Simulation summary

We ran r²SCAN on BaCaSbH (space group P6_3mc, #186) and found that its mean atomic volume is 32.9 A^3/atom.
We ran GGA-PBEsol on CrAg5 (space group Cmmm, #65) and found that its mean atomic volume is 16.5 A^3/atom.
When Ag2SnTiTe4 (space group Fmm2) is calculated with r²SCAN, the mean atomic volume is 33.5 A^3/atom.
When Nb5Si3 (space group I4/mcm, #140) (-1.2% isotropic strain within the (110) plane) is calculated with GGA-PBEsol, the mean atomic volume is 15.6 A^3/atom. In experiments on unstrained Nb5Si3 (I4/mcm), the volume is 15.91 Å³/atom (diffraction).
When TaMo8 (space group I4/mmm, #139) (+1% isotropic strain within the (100) plane) is calculated with GGA-PBEsol, the mean atomic volume is 15.7 A^3/atom.
We ran r2SCAN+rVV10 on Hf3SSe2Te3 (space group P3m1) and found that its mean atomic volume is 27.4 A^3/atom.
We ran PET-OMat-S (machine-learned potential) on ordered YCo4Si0.5Ge0.5 (space group Immm, #71) and found that its mean atomic volume is 13.8 A^3/atom.
When Cu3IrIn8 (space group Pm-3m, #221) is calculated with HISS, the mean atomic volume is 21.0 A^3/atom.